CeZnSbO (P4/nmm): calculated and measured properties

Lattice constant a. Calculations give 4.061 Å with LDA and 4.09 Å with PBEsol. Experiment gives 4.198 Å (powder, 293 K, X-ray diffraction) and 4.199 Å (293 K, Guinier powder X-ray diffraction).

Lattice constant c. Calculations give 9.379 Å with PBEsol and 9.254 Å with LDA. Measurements give 9.487 Å (293 K, Guinier powder X-ray diffraction) and 9.474 Å (powder, 293 K, X-ray diffraction).